crystal & symmetry & case & expt. & theory & remark & result \\
\hline
Ni$_5$Ag$_4$ & I4/mmm, no. 139 & using the Pd$_5$Ag$_4$ cell parameters & - & r2SCAN meta-GGA & - & average DOS within approximately ±0.2 eV of the Fermi level 0.837 states/eV per atom; spin polarization around the Fermi energy -58.96 %; largest single-site spin moment (m$_{max}$) 0.759 Bohr magnetons \\
HfZrSiO$_6$ & I4mm, no. 107 & using the HfZrTiO$_6$ cell parameters & - & r²SCAN+rVV10 & doubtful & direction-averaged hole mass m$_h$ (harmonic mean) 1.050 m₀ \\
LaIr$_2$GaSi & I4mm, no. 107 & - & - & r2SCAN meta-GGA & - & average DOS within approximately ±0.2 eV of the Fermi level 0.410 states/eV per atom \\
Ga$_4$Sb$_3$N & Pm$\bar{3}$m, no. 221 & - & - & DFT (PBEsol) & - & atomic volume 21 A^3/atom \\
Hf$_4$FeCu$_3$ & P4/mmm, no. 123 & - & - & DFT (PBEsol) & - & polycrystalline transverse sound velocity 1.830 km/s; Debye temperature from elastic wave velocities 243.7 K \\
Sr2Ni4Si3 & I-4m2 & - & - & PBEsol+DMFT & - & largest screened d-shell local moment in the paramagnetic phase 0.183 Bohr magnetons; largest instantaneous d-shell magnetic moment 0.969 Bohr magnetons; quasiparticle mass enhancement 1.359 \\
ScAuSn & Pnma, no. 62 & - & - & AM05 & - & average DOS within approximately ±0.4 eV of the Fermi level 0.596 states/eV per atom \\
Cd$_3$Hg$_2$SeTe$_4$ & R3m, no. 160 & - & - & Stillinger-Weber (force field) & - & compression modulus 44 GPa \\
RuSe4 & C2/m & +3% biaxial strain in the (001) plane & - & r²SCAN+rVV10 & - & distance from selenium to the furthest atom in its first coordination sphere 2.594 Å; lattice strain perpendicular to the (001) planes -2.095 % \\
YNi$_4$GaAl$_2$ & R$\bar{3}$m, no. 166 & - & - & vdW-DF2 & - & atomic volume 16 A^3/atom \\
NdCuIn$_3$ & I4mm, no. 107 & - & - & DFT (PBEsol) & - & net magnetic moment μ 0.7 μ_B/atom \\
Zr$_3$Ti$_3$CN$_2$ & P31m, no. 157 & - & - & PET-OMat-S (machine-learned potential) & - & atomic volume 15 A^3/atom \\
CrPt$_5$ & Pm, no. 6 & using the CrAu$_5$ cell parameters & - & HSEsol & - & average DOS within approximately ±0.4 eV of the Fermi level 0.722 states/eV per atom; spin polarization around the Fermi energy -19.35 %; largest single-site spin moment (m$_{max}$) 3.493 Bohr magnetons \\
SrCaPd$_2$O$_6$ & Amm2, no. 38 & uniaxial strain ∥ [010]: -2.4%, transverse dimensions constant & - & LAK & - & theoretical electronic band gap 1.1 eV \\
ZrNi2Si2 & I4/mmm & - & - & PBEsol+DMFT & - & largest screened d-shell local moment in the paramagnetic phase 0.063 Bohr magnetons; largest instantaneous d-shell magnetic moment 0.966 Bohr magnetons; quasiparticle mass enhancement 1.139 \\
BeCu$_2$GeTe$_4$ & I$\bar{4}$, no. 82 & - & - & r2SCAN meta-GGA & - & atomic volume 26 A^3/atom \\
C2H2N6O4 & P21/c & - & - & PBEsol+D3(BJ) & doubtful & CBM effective mass 9.27 m₀ \\
Sr4Zr3TiO12 & P4/mmm & at 2 GPa & - & DFT (PBEsol) & - & CBM effective mass 0.68 m₀ \\
Mn$_2$Hf$_3$Si$_4$ & C2/m, no. 12 & under biaxial strain of +1.5% in the (001) plane & - & DFT (PBEsol) & - & theoretical electronic band gap 0.0 eV \\
NaClF & I4/mmm, no. 139 & - & - & DFT (PBEsol) & - & direction-averaged hole mass m$_h$ (harmonic mean) 1.730 m₀ \\
C6H8O4 & P1 & - & - & DFT-LDA & - & theoretical E$_g$^dir 3.243 eV \\
HfZr$_2$Ag & P4/mmm, no. 123 & +2% biaxial (110) strain at constant perpendicular cell length & - & r2SCAN meta-GGA & - & mean nearest-neighbour (NN) spacing 3.091 Å; minimum distance from Ag to its nearest neighbors 3.069 Å; distance from silver to the furthest atom in its first coordination sphere 3.218 Å \\
WFe$_3$Ni$_4$ & I4/mmm, no. 139 & - & - & EAM (force field) & - & atomic volume 12 A^3/atom \\
CdHg$_2$ZnTe$_4$ & R3m, no. 160 & - & - & PET-MAD-S 1.6 (machine-learned potential) & - & atomic volume 34 A^3/atom \\
FeCoPtNi & P2/m, no. 10 & - & - & DFT (PBEsol) & - & formation energy per atom -0.1 eV per atom \\
OsRuRh$_8$ & P2/m, no. 10 & under biaxial strain of -2% in the (100) plane & - & DFT (PBEsol) & - & elastic strain energy 24.22 meV atom⁻¹; mean biaxial stress (tension positive) -15.13 GPa \\
Cd$_3$SeTe$_2$ & I4/mmm, no. 139 & under 3 GPa & - & BEEF-vdW & - & atomic volume 26 A^3/atom \\
TiMo2Cu & P4mm & - & - & LAK & - & atomic volume 16 A^3/atom \\
cobalt(II) selenide & P4$_2$/mmc, no. 131 & - & - & HSE06 hybrid DFT & - & theoretical electronic band gap 0.0 eV \\
La$_2$Ir$_4$GaGe$_3$ & P$\bar{4}$m2, no. 115 & using the La$_2$Ir$_4$GaSi$_3$ cell parameters & - & r²SCAN+SOC & - & theoretical electronic band gap 0.0 eV \\
B19 VPt & Pmma & +2.4% uniaxial strain along [100] & unstrained VPt (P4/mmm): volume 14.08 Å³/atom (diffraction) & MEAM (force field) & - & atomic volume 14 A^3/atom \\
calcium fluoride & P6$_3$/mmc, no. 194 & under 8 GPa & CaF2 (Fm-3m) at ambient pressure: volume 13.50 Å³/atom (100 K, diffraction) & PBEsol+D3 & - & atomic volume 11 A^3/atom \\